DFT-PBE run on BaCd₂SbBi [P3m1] (remark: without LO-TO splitting) finished: highest phonon wavenumber at q = 0 (without LO–TO splitting) = 116 cm^-1
DFT-PBEsol run on NiIrGeSi(110) slab [Pmm2], 9.1 Å film finished: D(E) averaged from about 0.2 eV below to about 0.2 eV above EF = 0.379 states/eV per atom
DFT-PBE run on MgO(001) slab, 8.5 Å film finished: ionization potential = 5.24 eV [measured: MgO (Fm-3m): ionisation energy = 6.7 eV (MIES)]
DFT-PBEsol run on hexagonal TaSi₂, Ga_{Si} defect, 16.7% Ga finished: unit cell dimension a = 4.784 Å, c = 6.621 Å, average of the 14 shortest interatomic distances from the doping site = 2.860 Å, relative change in volume per atom = 1.860 %
HSE06@PBE run on MgSiO₃ perovskite, V_{O}⁰ defect (3-fold site), 40-atom cell finished: theoretical widest DOS gap near the Fermi level EF = 3.885 eV, theoretical highest occupied to lowest unoccupied eigenvalue gap = 3.885 eV [measured: undoped MgSiO3 (enstatite, Pbca): band gap = 8.8 eV (300 K, normal-incidence specular reflectance)]
HSE06@PBE run on Al₂GaN₃ [P3m1], Ga_{Al}⁰ defect (site 1 of 2), 24-atom cell finished: theoretical widest DOS gap near the Fermi level EF = 4.248 eV, theoretical highest occupied to lowest unoccupied eigenvalue gap = 4.248 eV [measured: Al2GaN3 (alloy, P63mc): band gap = 4.87 eV (film, optical transmittance and reflectance)]
DFT-r2SCAN run on Hf₂CSn MAX phase, Sb_{Sn} defect, 1 in 8 finished: D(E) averaged from about 0.4 eV below to about 0.4 eV above EF = 0.340 states/eV per atom
RPBE run on RuO2 [P42/mnm], (001) surface, 7.7 Å film (remark: doubtful: it includes the strain energy of another functional's geometry) finished: γ_surf = 1.45 J m-2
rVV10 run on SnSb₂Te₄ [R3̄m], 2D sheet, 1 layer finished: electron affinity (EA) = 4.49 eV
r²SCAN+rVV10 run on YIn3, (111) film, about 10 Å thick (remark: doubtful) finished: D(E) averaged from about 0.2 eV below to about 0.2 eV above EF = 0.431 states/eV per atom
DFT-r2SCAN run on CdZn3S4, (11-20) film, about 8 Å thick (on the ordered crystal's own axes), with O for the outermost S finished: electron affinity (EA) = 3.78 eV
MACE-MPA-0 (machine-learned potential) run on WP₂ [Cmc2₁] finished: mean atomic volume = 14.6 Å³ per atom [measured: volume = 14.64 Å³/atom (diffraction)]